Computed values

GGA-PBEsol run on Fe2CoNi (P4/mmm, no. 123) finished: lattice constant a = 2.875 Å, lattice constant c = 5.368 Å, density = 8.580 g/cm³, mean distance to the nearest neighbour = 2.436 Å, shortest distance between two atoms = 2.435 Å
GGA-PBE run on MoSeTe, free-standing 2D crystal finished: lattice constant a = 3.436 Å, mean distance to the nearest neighbour = 2.614 Å, height between the outermost atoms = 3.483 Å, mean distance from Se to its 3 nearest neighbours = 2.559 Å
GGA-PBEsol run on Y2CoAgSb2 (R3m) finished: lattice constant a = 4.551 Å, lattice constant c = 22.32 Å
GGA-PBEsol run on SnGe4 (Cm, no. 8) finished: lattice constant a = 7.179 Å, lattice constant b = 4.147 Å, lattice constant c = 17.10 Å
GGA-PBEsol run on Ru4GeSn3 (R3) finished: lattice constant a = 7.229 Å, lattice constant c = 8.592 Å, density = 10.67 g/cm³, mean distance to the nearest neighbour = 2.559 Å, mean distance from Ru to its 13 nearest neighbours = 2.896 Å
GGA-PBEsol run on SnSiGe2 (P63mc, no. 186), ε_biaxial = +0.8%, strain plane (0001) in the ordered-cell basis finished: lattice constant a = 4.156 Å, lattice constant c = 13.50 Å
r²SCAN run on rock-salt lead(II) telluride (Fm-3m, no. 225), antimony-for-tellurium substitution (Sb(Te)), 1 out of 16 finished: lattice constant a = 6.516 Å, mean distance from the doped site to its 6 nearest neighbours = 3.178 Å, change in volume per atom = -0.960 %
GGA-PBEsol run on Sn2GeSiO8 (C2, no. 5), aluminum-for-tin substitution (Al(Sn)), 1 out of 4 finished: lattice constant a = 7.232 Å, lattice constant b = 7.309 Å, lattice constant c = 7.466 Å, mean distance from the doped site to its 4 nearest neighbours = 1.754 Å, change in volume per atom = 4.109 %
GGA-PBE run on CdZn4Se5 (R3m, no. 160), arsenic-for-selenium substitution (As(Se)) (site 2 of 5), 6.67% As doping finished: lattice constant a = 4.113 Å, lattice constant c = 50.62 Å, mean distance from the doped site to its 4 nearest neighbours = 2.435 Å, change in volume per atom = -0.191 %
GGA-PBEsol run on SiP (silicon monophosphide), free-standing 2D crystal (remark: doubtful: the k-mesh, or the interpolation on it, may be too coarse) finished: lattice constant a = 3.542 Å, lattice constant b = 20.27 Å
GGA-PBEsol run on hexacelsian (barium aluminum silicate) (P-3, no. 147), gallium-for-silicon substitution (Ga(Si)), 1 out of 6 finished: lattice constant a = 5.340 Å, lattice constant c = 7.867 Å, mean distance from the doped site to its 4 nearest neighbours = 1.821 Å, change in volume per atom = 1.746 %
GGA-PBEsol run on Ta2NbCN2 (Amm2, no. 38) finished: lattice constant a = 2.905 Å, lattice constant b = 9.149 Å, lattice constant c = 5.177 Å
GGA-PBEsol run on CaFe2PAs (I4mm) finished: lattice constant a = 3.856 Å, lattice constant c = 9.977 Å, density = 5.770 g/cm³, mean distance to the nearest neighbour = 2.370 Å, shortest distance between two atoms = 2.173 Å
GGA-PBEsol run on Ga2Al3P5 (Cm, no. 8), zinc-for-gallium substitution (Zn(Ga)), 1 out of 6 finished: lattice constant a = 6.658 Å, lattice constant b = 19.31 Å, lattice constant c = 3.850 Å, mean distance from the doped site to its 4 nearest neighbours = 2.347 Å, change in volume per atom = -0.254 %
GGA-PBEsol run on Ba7Ga4As9 (Pmmn, no. 59), strontium-for-barium substitution (Sr(Ba)) (10-fold site), 1 out of 14 finished: lattice constant a = 10.11 Å, lattice constant b = 16.86 Å, lattice constant c = 6.694 Å, mean distance from the doped site to its 10 nearest neighbours = 3.220 Å, change in volume per atom = -0.735 %
GGA-PBE run on Pt2Si3 (P63/mmc, no. 194) finished: lattice constant a = 3.940 Å, lattice constant c = 12.10 Å, density = 9.685 g/cm³, mean distance to the nearest neighbour = 2.478 Å, shortest distance between two atoms = 2.433 Å [experiment: Pt2Si3 (P63/mmc): a = 3.841, c = 11.924 Å (film, X-ray diffraction)]
GGA-PBEsol run on RbFe2As2 (I4/mmm) finished: lattice constant a = 3.693 Å, lattice constant c = 14.52 Å [experiment: a = 3.872, c = 14.46 Å (tetragonal ThCr2Si2 type, single crystal, 300 K, four-circle X-ray diffraction)]
r²SCAN run on PtNiSi2 (P4mm, no. 99) finished: lattice constant a = 3.288 Å, lattice constant c = 4.834 Å
GGA-PBE run on Cs4SnS4 (P-43m, no. 215) finished: lattice constant a = 7.124 Å
r²SCAN run on Mg3CdZn2Se6 (P3m1, no. 156) finished: lattice constant a = 4.155 Å, lattice constant c = 20.44 Å
GGA-PBEsol run on BaPd2PAs (P4/mmm, no. 123), sulfur-for-phosphorus substitution (S(P)), 25% S doping finished: lattice constant a = 4.237 Å, mean distance from the doped site to its 5 nearest neighbours = 2.558 Å, change in volume per atom = -0.565 %
GGA-PBEsol run on CsKH2F4 (I422, no. 97) finished: lattice constant a = 5.927 Å, lattice constant c = 7.332 Å
GGA-PBEsol run on SnZnSeTe (R3m, no. 160) finished: lattice constant a = 4.071 Å
GGA-PBE run on Zr3TiN4 (R-3m, no. 166), scandium-for-zirconium substitution (Sc(Zr)) (site 2 of 2), 1 out of 12 finished: lattice constant a = 3.195 Å, lattice constant c = 31.16 Å, mean distance from the doped site to its 6 nearest neighbours = 2.260 Å, change in volume per atom = -0.395 %